First-principles data

According to AM05, Y₉ZnGa₂ [Cmmm, #65] has a theoretical E_gap of 0.00 eV.
According to DFT-r2SCAN, the (010) surface of CoIn2 [Fddd] (7.0 Å film) has a magnetization M of 0.50 μB/atom.
At the HSE06+D3(BJ) level, Be_Ga in 2H beta-gallium(II) selenide (1 in 16) shows a theoretical widest gap in the density of states around EF of 1.367 eV and a theoretical gap between the highest occupied and lowest unoccupied levels of 0.000 eV. In the lab, undoped GaSe (P63/mmc) shows a band gap of 2.0 eV.
According to r2SCAN+D3(BJ), a sheet of AgGaP2Se6 [P-31c] (2 layers) has a cleavage energy of 0.31 J/m².
According to PET-OMat-S (machine-learned potential), La₃Mn₄Sn₄ [Immm, #71] (remark: not the ground state) has an atomic volume of 24.4 Å³ per atom.
According to DFT-PBEsol, the Zr₂Ge (101) surface [I4/mcm, #140] (4.2 Å film) has a surface formation energy of 1.99 J/m².
According to DFT-HSE06, Ag₂AlGaSe₄ [Pc, #7] has a formation enthalpy of -0.67 eV per atom.
At the PET-OMat-S (machine-learned potential) level, Sn₆SSe₅ [C2/m, #12] shows a compression modulus of 48 GPa.
At the DFT-r2SCAN level, As_Se in NaAg₂TlSe₂ [P3̄m1, #164] (1 in 18) (remark: doubtful) shows an energy of substitution of 1.42 eV.
According to DFT-r2SCAN, V_N× (next to 4 Mo and 2 Ti) in Ti₂Mo₂N₃ [I4/mmm, #139] (35-atom cell, from the pure elements) has a formation energy of 2.44 eV.
At the r2SCAN+D3(BJ) level, the magnesium hafnate (101̄1) surface [R3̄, #148] (4.4 Å film) shows an ionisation energy of 5.76 eV.
At the r2SCAN+SOC level, the HfCu₂Al (101̄0) surface [P6₃/mmc, #194] (10.8 Å film) shows a mean density of states in a window of roughly ±0.2 eV centred on EF of 0.456 states/eV per atom.